Simulation summary

β-InSe (P63/mmc), -0.8% biaxial strain in the (0001) plane
functional: r²SCAN+D4
volume: 29.6 Å³ per atom

monoclinic SnZrGe2Si2N8 (Pm), (010) plane strained biaxially by -1.5%
functional: PBE
energy relative to the unstrained cell: 5.668 meV/atom
mean in-plane stress, positive in tension: -4.504 GPa

cubic NaAs (F-43m)
functional: BLYP
volume: 37.0 Å³ per atom

rhombohedral PbB2SnO6 (R-3)
functional: MACE-MPA-0 (machine-learned potential)
volume: 12.5 Å³ per atom

rhombohedral yttrium nickelate (YNiO3) (R-3c)
functional: PBE
remark: doubtful: it includes the strain energy of another functional's geometry
formation energy: -2.12 eV per atom

rhombohedral Rb2LiOs2O6 (R-3)
functional: PBEsol
net magnetic moment: 0.09 μB per atom

rhombohedral BiSb3Te6 (R3m), uniaxially strained by -1% along [1-100]
functional: PBE+D3(BJ)
lattice constant a: 4.271 Å
lattice constant c: 60.18 Å
density: 6.978 g/cm³
mean distance to the nearest neighbour: 3.041 Å
shortest distance from Bi to its first shell of neighbours: 3.052 Å
longest distance from Bi to its first shell of neighbours: 3.229 Å

hexagonal Pb2CGe (P63mc)
functional: SCAN
density of states within about 0.2 eV of the Fermi level: 0.378 states/eV per atom

monoclinic MnRuP2 (P21/m), (100) plane strained biaxially by -4.5%
functional: rev-vdW-DF2
volume: 11.7 Å³ per atom

Bi2SeTe2, sheet
functional: HSEsol
calculated band gap: 1.31 eV

cubic tungsten(VI) chloride (WCl6) (Im-3m), (001) plane strained biaxially by +0.5%
functional: rev-vdW-DF2
volume: 34.9 Å³ per atom
experiment: unstrained WCl6 (R-3): volume = 25.50 Å³/atom (diffraction)

hexagonal tin monocarbide (SnC) (P63mc), initial space group P63mc, form 2
functional: LDA
remark: doubtful: it includes the strain energy of another functional's geometry
energy relative to the R3m structure: -1.03 meV/atom